Computed values

Calculations on tetragonal In1 Pt2 Sc3 (P4/mmm) with r2SCAN yield a V/N of 19.4 Å^3/atom.

With r2SCAN, we obtain for tetragonal Ga2 In1 N3 (I-4m2) (under uniaxial strain of +1.5% in the [001] direction) a mean transverse normal strain of -0.548 %.

Calculations on Y4Co4SiGe3 (I4mm) with r2SCAN (remark: doubtful: the cells may be in different spin or electronic states, so their differences needn't come from the stated change) yield a ΔH_mix relative to YCoSi (P4/nmm) and YCoGe (P4/nmm) of 3.158 meV atom⁻¹.

With r2SCAN+D3(BJ), we obtain for LiRhS2 (P-3m1) (+3% shear strain between [0001] and [1-100]) a frequency of the lowest Γ-point optical mode (negative values denote imaginary frequencies) of 170.6 cm⁻¹, an average electronic part of the relative permittivity of 12.02 and a n_avg (long-wavelength limit, mean over directions) of 3.467.

With RS-DDH, we obtain for monoclinic calcium metavanadate (C2/m) ((001) in-plane biaxial strain of -3%) a computed energy band gap of 5.43 eV.

With LDA, we obtain for rhombohedral Hg2 Pb3 Se5 (R3m) (remark: doubtful: the gap is so narrow that the bands may be inverted) a reciprocal of the direction-averaged inverse hole effective mass of 0.485 m_e.

With PBEsol, we obtain for trigonal Hf1 Zn2 (P-3m1) a ρ × λ parallel to the c axis of 26.88 10⁻¹⁶ Ω m².

Calculations on rhombohedral Hg2 Mn3 S2 Te3 (R3m) with r2SCAN (remark: not the ground state) yield a density of electronic states g(E) within roughly 0.2 eV on either side of the Fermi level of 0.050 states/eV per atom, a spin polarization near the Fermi level of 58.58 % and a max. atomic spin moment ms of 4.573 μ_B.

Calculations on rutile-type iridium oxide (under uniaxial strain of -2% in the [100] direction) with r2SCAN yield a V/N of 10.6 Å^3/atom. Experimentally, unstrained IrO2 (P42/mnm) has a volume of 10.68 Å³/atom (diffraction).

With AM05, we obtain for CaBiS2Cl (C2/m) a computed energy band gap of 2.03 eV.

With PBEsol, we obtain for monoclinic Ga2 Se1 Te2 (Cm) (remark: doubtful) an εs of 13.6.

With PET-OMat-S (machine-learned potential), we obtain for hexagonal Fe1 Ge1 N2 (P6_3/mmc) a V/N of 10.4 Å^3/atom.

With BEEF-vdW, we obtain for tetragonal Ba1 K2 S2 (I4/mmm) (remark: doubtful) an electron effective mass of 0.31 m_e.

Calculations on cubic Au1 Ca1 Ga1 La1 (F-43m) with LDA yield a V/N of 23.7 Å^3/atom.

With r2SCAN+D3(BJ), we obtain for BiSeBr (P63mc) (remark: without LO-TO splitting) a top zone-centre optical mode of 192 cm⁻¹. In the lab, BiSeBr (Pnma) shows a highest zone-centre phonon of 180 cm⁻¹ (film, Raman).

With PBEsol, we obtain for monoclinic Hf2 S6 Zr1 (Cm) a reciprocal of the direction-averaged inverse hole effective mass of 0.544 m_e, a Hill shear modulus of 33.78 GPa, an isotropic Young's modulus in the Voigt–Reuss–Hill (VRH) scheme of 82.83 GPa, a Γ-point frequency of the computational cell's topmost phonon branch of 400.9 cm⁻¹, a ΔH_mix relative to ZrS2 (C2/m) and HfS2 (C2/m) of -0.042 meV atom⁻¹ and a Hill-averaged Poisson ratio of 0.226.